Computed values

Nb5Te4 in #87 ([001], [100] shear strain component = +3.38%) was studied in PBEsol, where its near-Fermi-level density of states (DOS, window half-width ≈ 0.2 eV) equals 0.588 states/eV per atom, its strain energy equals 5.177 meV per atom and its shear stress σs equals 2.308 GPa. ordered GaTe0.5S0.5 in #123 was studied in PBEsol, where its near-Fermi-level density of states (DOS, window half-width ≈ 0.2 eV) equals 0.343 states/eV per atom. Within BLYP, Sn2Rh in #140 (biaxially strained by +1% in the (110) plane) is found to have a near-Fermi-level density of states (DOS, window half-width ≈ 0.2 eV) of 0.420 states/eV per atom. Al5Cu2 in #166 (+1.6% (0001) biaxial strain, out-of-plane dimension fixed) was studied in PBEsol, where its near-Fermi-level density of states (DOS, window half-width ≈ 0.2 eV) equals 0.350 states/eV per atom, its strain energy equals 4.777 meV per atom and its average in-plane stress (σxx + σyy)/2 (tensile > 0) equals 3.249 GPa. ZnMnZr2 in #123 was studied in HSE06, where its near-Fermi-level density of states (DOS, window half-width ≈ 0.2 eV) equals 0.629 states/eV per atom, its average vF equals 3.562 10⁵ m/s, its Voigt–Reuss–Hill shear modulus equals 68.89 GPa, its VRH-averaged elastic modulus E equals 175.7 GPa, its second-order elastic constant C11 equals 229.6 GPa and its second-order elastic constant C12 equals 71.48 GPa. AlFe2B2 MAB phase was studied in r²SCAN, where its near-Fermi-level density of states (DOS, window half-width ≈ 0.2 eV) equals 0.141 states/eV per atom, its spin polarisation in the vicinity of the Fermi level equals 64.93 % and its max. atomic spin moment ms equals 1.603 μ_B. As measured, AlFe2B2 (Cmmm) has an ordered moment of 1.4 μB (orthorhombic AlFe2B2 type, for Fe, neutron powder diffraction). Al3Fe2Mn in #65 (at 8 GPa) was studied in PBEsol, where its near-Fermi-level density of states (DOS, window half-width ≈ 0.2 eV) equals 0.904 states/eV per atom, its spin polarisation in the vicinity of the Fermi level equals -65.00 %, its max. atomic spin moment ms equals 2.143 μ_B, its magnetocrystalline anisotropy energy (MAE, easy axis positive) equals -0.013 meV per atom, its E_MCA/V (easy axis positive) equals -0.187 MJ/m³ and its mL (most magnetic element) equals 0.033 μ_B. PdGa2F5 in P4/mmm was studied in OFR2, where its near-Fermi-level density of states (DOS, window half-width ≈ 0.2 eV) equals 0.068 states/eV per atom. ZnAu5Ag4 in #10 ([100] axis strained uniaxially by +1%) was studied in PBEsol, where its near-Fermi-level density of states (DOS, window half-width ≈ 0.2 eV) equals 0.282 states/eV per atom, its strain energy equals 0.615 meV per atom and its uniaxial tensile stress (negative in compression) equals 1.118 GPa. NbHgI4 in C2/m was studied in rev-vdW-DF2, where its near-Fermi-level density of states (DOS, window half-width ≈ 0.2 eV) equals 0.509 states/eV per atom. Within PBEsol, Pt2Mo in #71 (biaxially strained by +1% in the (010) plane) is found to have a near-Fermi-level density of states (DOS, window half-width ≈ 0.2 eV) of 0.600 states/eV per atom, an average vF of 5.355 10⁵ m/s, a strain energy of 4.030 meV per atom and an average in-plane stress (σxx + σyy)/2 (tensile > 0) of 4.192 GPa. Ta6SiC2 in #174 was studied in r2SCAN+rVV10, where its near-Fermi-level density of states (DOS, window half-width ≈ 0.2 eV) equals 0.628 states/eV per atom.